[DFT-PBE] LiFeO2 (lithium iron(III) oxide) (P41212): formation energy from the elements = -1.66 eV atom⁻¹ [expt.: LiFeO2 (alloy, Fm-3m): formation enthalpy = -750.7 kJ/mol (solution calorimetry)]
[DFT-r2SCAN] HfN2Ra (P4/nmm): formation energy from the elements = -1.46 eV atom⁻¹